Calculated properties

Experiment gives ZnS (phase not stated) a hole mass of 0.58 m_e (300 K, zincblende and wurtzite not distinguished). With DFT (PBE), we obtain for 4H-zinc sulfide a reciprocal of the direction-averaged inverse hole effective mass of 0.399 mₑ.

Calculations on LiCaAgAl [F-43m] (at 7.5 GPa) with PET-OMAD-S (machine-learned potential) (remark: without LO-TO splitting) yield a highest phonon wavenumber at q = 0 (without LO–TO splitting) of 357 cm^-1.

Measurements on SrZrO3 (Pnma) at ambient pressure find a volume of 13.79 Å³/atom (diffraction). With DFT (PBE), we obtain for strontium zirconate [P4mm, #99] (at 9 GPa) an atomic volume of 13.8 Å3/atom.

Experiment gives Mn3Si (DO3, Fm-3m) an ordered moment of 1.7 μB (for Mn, B site, neutron diffraction). With LAK, we obtain for trimanganese silicide [Pm-3m, #221] a DOS near EF (about ±0.2 eV) of 1.014 states/eV per atom, an avg. Fermi velocity vF of 3.402 10⁵ m/s, a spin polarisation near the Fermi level of -54.94 % and a largest local spin magnetic moment μ_spin of 3.644 μB.

Calculations on indium gallium oxide (InGaO3) [R-3, #148] (at 16 GPa) with DFT (PBEsol) yield a reciprocal of the direction-averaged inverse hole effective mass of 2.342 mₑ.

Calculations on Ta3VPt9Cu3 [P-6m2] with DFT (PBE) yield a net spin moment of 0.19 μ_B/atom.

Calculations on the Y-Co-Ga compound YCoGa5 [P4/mmm, #123] (+3% (001) biaxial strain) with DFT (PBE) yield a lattice strain perpendicular to the (001) planes of -1.698 %.

With PW91, we obtain for manganese tungsten fluoride (MnWF6) [R-3, #148] (+1.6% (0001) biaxial strain) a DOS near EF (about ±0.2 eV) of 0.827 states/eV per atom, a spin polarisation near the Fermi level of -100 % and a largest local spin magnetic moment μ_spin of 4.564 μB.

With DFT (PBE), we obtain for HfGeZr2S8 [C222, #21] a heat of formation of -1.06 eV atom⁻¹.

With PET-OMat-S (machine-learned potential), we obtain for NiAs-type iron selenide a lowest optical phonon frequency at Γ (imaginary shown as negative) of 121.1 cm^-1.

With DFT (PBEsol), we obtain for GaIn2BAs4 [I-4, #82] (-1% (100) biaxial strain) a reciprocal of the direction-averaged inverse hole effective mass of 0.084 mₑ, an energy relative to the unstrained structure of 1.781 meV/atom and an average in-plane stress (tensile positive) of -1.193 GPa.

Experiment gives Ga2AlN3 (alloy, P63mc) a band gap of 4.09 eV (film, photoluminescence peak). With r2SCAN meta-GGA, we obtain for Ga2AlN3 [Immm] a computed minimum vertical band gap of 2.044 eV.

With PET-OMat-S (machine-learned potential), we obtain for In6As5Sb [Cm, #8] a θD from the mean sound velocity of 222.1 K.

With DFT (PBEsol), we obtain for ordered Mg1.5Cd1.5P2 [P-42m, #111] (remark: doubtful) a reciprocal of the direction-averaged inverse hole effective mass of 0.167 mₑ.

Calculations on strontium aluminum vanadium oxide (Sr2AlVO6) [Fm-3m, #225] with DFT (PBEsol) yield a volumetric mass density of 5.330 g cm⁻³, a mean NN distance of 2.043 Å, a length of lattice vector a of 7.577 Å and a ⟨d⟩ from the Al site to its 6 NNs of 1.909 Å.

Calculations on barium titanium ruthenium oxide (Ba2TiRuO6) [P4/mmm, #123] (-1% (001) biaxial strain) with PET-OMat-S (machine-learned potential) yield an atomic volume of 13.0 Å3/atom.

With MACE-MPA-0 (machine-learned potential), we obtain for palladium cobalt germanide (PdCoGe2) [Pmn21, #31] a G_Hill of 52.39 GPa and a Hill-averaged Young's modulus of 138.8 GPa.

Calculations on Zr2Si3C3Sn2 [P3m1, #156] with WC yield a DOS near EF (about ±0.2 eV) of 0.532 states/eV per atom.

With DFT (PBEsol), we obtain for barium selenite [P21/m, #11] (in the SrSeO3 lattice) a mean NN distance of 1.883 Å and a ⟨d⟩ from the Ba site to its 7 NNs of 2.668 Å.

Calculations on Tl3Br2I [P-6m2] (+1% uniaxial strain along [0001], other dimensions held) with DFT (PBEsol) yield a lowest optical phonon frequency at Γ (imaginary shown as negative) of 28.06 cm^-1, a ⟨ε∞⟩ of 5.565 and a mean long-wavelength refractive index of 2.359.

With HSE06@PBE, we obtain for ordered WS0.25Se1.75 [P3m1, #156] (-1% [11-20] uniaxial strain) a computed energy gap of 1.15 eV.

In experiments on AgGa (Pm-3m), the volume is 15.94 Å³/atom (diffraction). Calculations on AgGa [Cmmm] with DFT (PBE) yield an atomic volume of 18.0 Å3/atom.

Measurements on AlAs (F-43m) find an electron mass of 0.35 m_e (density-of-states, approximate). With DFT-LDA, we obtain for aluminum arsenide an electron band mass of 0.31 mₑ.

With r2SCAN+D3(BJ), we obtain for hcp La [P63/mmc] (+1.2% uniaxial strain along [11-20]) a DOS near EF (about ±0.2 eV) of 1.823 states/eV per atom, an avg. Fermi velocity vF of 3.684 10⁵ m/s, an energy relative to the unstrained structure of 0.616 meV/atom and an axial stress under uniaxial loading (tensile positive) of 0.458 GPa.

With MACE-MPA-0 (machine-learned potential), we obtain for ZnCs4PAs [R3m, #160] a lowest optical phonon frequency at Γ (imaginary shown as negative) of 23.33 cm^-1.

With DFT (PBE), we obtain for B-type yttrium oxide a minimum Y–neighbor distance d_min of 2.201 Å.

With DFT (PBE), we obtain for the K-Na-In compound KNaIn7 [P3m1, #156] an atomic volume of 30.2 Å3/atom.

With DFT (PBEsol), we obtain for B2CS [R3m, #160] (ε_biax = +2.4% in the (11-20) plane, all other strains zero) a mean NN distance of 1.696 Å, a distance from carbon to the closest atom in its first coordination shell of 1.587 Å and a longest C–X distance (X = first-shell neighbor) of 1.736 Å.

Experiment gives unstrained As2Se3 (amorphous) an optical gap of 1.8 eV (approximate). Calculations on arsenic triselenide [C2/m, #12] (+2% [001] uniaxial strain, lateral dimensions fixed) with HSE06@PBE (remark: doubtful: the k-points may have missed a band edge, or a crossing of bands) yield a computed energy gap of 1.02 eV.

With HSE06@PBE, we obtain for gallium aluminum antimonide (Ga2AlSb3) [Imm2, #44] a computed minimum vertical band gap of 1.138 eV.

Calculations on Pb3ZrHf2O9 [Cm] with DFT (PBEsol) yield a mean first-shell distance at the Hf site of 2.080 Å.

Calculations on the Ba-Eu-Au compound BaEu2Au2 [R-3, #148] with PBE+U yield a length of lattice vector a of 9.793 Å and a lattice parameter c of 18.62 Å.